{"formula": "hexagonal Ti5Pt3", "sg": "#193", "case": "start: r²SCAN", "xc": "G0W0 from r2SCAN", "G0W0 quasiparticle lifetime of electrons 2 eV above the Fermi level [fs]": 2.9, "electron inelastic mean free path λ at 2 eV in the G0W0 approximation [nm]": 0.5, "hot-hole lifetime at 2 eV (G0W0) [fs]": 3.2, "G0W0 hole inelastic mean free path at 2 eV [nm]": 1.1, "electron inelastic mean free path λ at 5 eV in the G0W0 approximation [nm]": 0.4}
{"formula": "AgBTe2", "sg": "I-42d", "xc": "HSE06+D3", "remark": "without LO-TO splitting", "highest optical phonon frequency at Γ [1/cm]": 572}
{"formula": "rhombohedral TiWRe2 (01-18) surface", "sg": "#166", "xc": "GGA-PBEsol", "γ_surf [J m⁻²]": 3.45}
{"formula": "trigonal Ge4Se3", "sg": "#162", "xc": "HSE", "theoretical band gap [eV]": 0.87}
{"formula": "sulvanite-type Cu3TaTe4", "xc": "r2SCAN+rVV10", "heat of formation [eV/atom]": -0.29}
{"formula": "rhombohedral TlInSe2", "sg": "#166", "xc": "r²SCAN", "atomic volume [A^3/atom]": 27.3, "experiment": "TlInSe2 (I4/mcm): volume 27.90 Å³/atom (diffraction)"}
{"formula": "trigonal CaZn2Al2Ge2", "sg": "#164", "xc": "r²SCAN", "modulus of rigidity (G) [GPa]": 46, "elastic modulus [GPa]": 111}
{"formula": "orthorhombic KLi2Ba3Cu2Po2Te6", "sg": "#35", "case": "wavelength: 633, thickness: 10", "xc": "r2SCAN, for the best-conducting or the mean polarisation", "first plasmon energy Ep (best-conducting or mean polarisation) [eV]": 2.03}
{"formula": "orthorhombic NiTi2O5", "sg": "#63", "xc": "Boltzmann equation in r2SCAN+U", "off-diagonal share of the phonon thermal conductivity at room temperature in an r2SCAN+U BTE calculation [%]": 7.53, "mean relative phonon linewidth at room temperature (BTE, r2SCAN+U) [%]": 3.03}
{"formula": "orthorhombic In4S3", "sg": "#62", "xc": "r²SCAN", "modulus of rigidity (G) [GPa]": 12, "elastic modulus [GPa]": 30}
{"formula": "tetragonal YCoC", "sg": "#131", "xc": "r²SCAN", "calculated density [g/cm³]": 5.80, "energy relative to competing phases [meV per atom]": -45, "electronic density of states at the Fermi level N(EF) [per eV per atom]": 0.23}
{"formula": "tetragonal Al2GeSe", "sg": "#122", "xc": "HSE06 with spin-orbit coupling where it matters, at 300 K", "HSE06 density-of-states hole mass mdh [m_e]": 2.10}
{"formula": "monoclinic Ti7O8N3", "sg": "#12", "xc": "GGA-PBEsol", "atomic volume [A^3/atom]": 10.6}
{"formula": "orthorhombic Fe2Co", "sg": "#63", "xc": "r²SCAN", "heat of formation [eV/atom]": -0.17}
{"formula": "rhombohedral Y2IrAlH12", "sg": "#160", "xc": "r2SCANh", "calculated density [g/cm³]": 4.32, "energy relative to competing phases [meV per atom]": 44}
{"formula": "orthorhombic Li2IrH3", "sg": "#71", "xc": "GGA-PBEsol", "compression modulus [GPa]": 82}